Simulation summary

β-zinc pyrophosphate was studied in hybrid DFT (HSE06), where its volume per atom equals 10.9 Å3/atom. Experimentally, Zn2P2O7 (C2/c) has a volume of 11.02 Å³/atom (350 K, diffraction). stannite Cu2CdSnS4 (I-42m) (+1.2% uniaxial strain along [001]) was studied in DFT (r2SCAN) (remark: without LO-TO splitting), where its highest optical phonon frequency at Γ equals 344 cm-1. CdAl₄As₄S (R3m, #160) (+0.5% (10-10) biaxial strain) was studied in DFT (r2SCAN), where its lowest zone-center optical phonon frequency (negative if imaginary) equals 42.05 cm-1. Within r2SCAN+D3(BJ), ordered Mg₀.₂₅Cd₀.₂₅Zn₀.₅S (I-42m, #121) (uniaxial strain ε = +1.5% along [110]) is found to have a calculated Eg of 2.57 eV. Mg₃Sr₃As₄P₂ (P-62m, #189) was studied in MACE-MPA-0 (machine-learned potential) (remark: without LO-TO splitting), where its highest optical phonon frequency at Γ equals 336 cm-1. dihafnium nitride (P-3m1, #164) was studied in HSEsol (remark: without LO-TO splitting), where its highest optical phonon frequency at Γ equals 529 cm-1. Within DFT (r2SCAN), Fe₄Ir (I4/m, #87) (uniaxial [110] strain of +3%, laterally clamped) is found to have a N(E) within ~0.2 eV of EF of 0.492 states/eV per atom, a spin polarisation of the electronic states near the Fermi level of -27.78 %, a largest single-site spin moment (m_max) of 2.995 Bohr magnetons, an E(ε) − E(0) of 9.162 meV per atom and a uniaxial normal stress (compression negative) of 7.559 GPa. Sr₂CdSb₂ (Cmc2₁, #36) was studied in SCAN (remark: doubtful: it includes the strain energy of another functional's geometry), where its ΔHf equals -0.96 eV per atom. Within DFT (r2SCAN), LaIn₂O₄I (P4/mmm, #123) is found to have a ΔHf of -2.01 eV per atom. Na₂LiOCl (P4/mmm, #123) was studied in DFT (r2SCAN), where its me* equals 0.42 m₀. ordered Cs₁.₅Rb₀.₅LiP (Pm, #6) was studied in hybrid DFT (HSE06), where its calculated Eg equals 1.60 eV. Pb₃Ge₄ (R-3m, #166) was studied in DFT-LDA, where its N(E) within ~0.4 eV of EF equals 0.171 states/eV per atom. Zr₂WGe₂Si₄ (C222, #21) was studied in DFT (r2SCAN), where its N(E) within ~0.2 eV of EF equals 0.237 states/eV per atom. Ge₃Sn₆C (R3m, #160) (at p = 1.5 GPa) was studied in HSEsol, where its N(E) within ~0.2 eV of EF equals 0.105 states/eV per atom. Ta₇Mo (Cmmm, #65) (-1.6% (010) biaxial strain) was studied in PET-OMat-S (machine-learned potential), where its lowest zone-center optical phonon frequency (negative if imaginary) equals 88.73 cm-1. Ti₂RhZn (Fm-3m, #225) was studied in hybrid DFT (HSE06), where its lowest zone-center optical phonon frequency (negative if imaginary) equals 95.08 cm-1. Zr₂RuRh (Fm-3m, #225) was studied in DFT-LDA, where its stiffness matrix element C44 equals 57.49 GPa, its ν_VRH equals 0.399, its polycrystalline longitudinal elastic wave velocity vl equals 5.164 km/s, its S-wave velocity of the polycrystalline material equals 2.118 km/s and its Debye temperature from elastic constants equals 279.5 K. Within hybrid DFT (HSE06), ordered ZnS₀.₂Te₀.₈ (R3m, #160) (under +2.25% shear between [11-20] and [0001]) is found to have a calculated direct gap Eg,dir of 1.460 eV, an E(ε) − E(0) of 0.955 meV per atom and a shear stress τ of 0.501 GPa. CsRbLi₄BiSb (Pmm2, #25) (at p = 4 GPa) was studied in vdW-DF2, where its volume per atom equals 27.8 Å3/atom. ordered InP₀.₂As₀.₈ (R3m, #160) was studied in PET-OMAD-S+D3(BJ) (machine-learned potential), where its G_VRH equals 26.02 GPa, its aggregate Young's modulus Y (VRH) equals 68.26 GPa, its stiffness matrix element C11 equals 102.0 GPa, its stiffness matrix element C12 equals 42.55 GPa, its stiffness matrix element C13 equals 36.03 GPa and its stiffness matrix element C33 equals 110.2 GPa. Within PET-MAD-S 1.6 (machine-learned potential), Cs₂LiOCl (P4/mmm, #123) (remark: without LO-TO splitting) is found to have a highest optical phonon frequency at Γ of 617 cm-1. NaCuC2 (P4/mmm) (-1% biaxial strain in the (110) plane) was studied in DFT (PBEsol), where its volume per atom equals 16.7 Å3/atom. Within DFT (PBEsol), CaNbOsGa (F-43m, #216) (remark: without LO-TO splitting) is found to have a highest optical phonon frequency at Γ of 281 cm-1. Sr2MnO3 (Immm) (+1% uniaxial strain along [010], other dimensions held) was studied in DFT (PBEsol) (remark: without LO-TO splitting), where its highest optical phonon frequency at Γ equals 516 cm-1.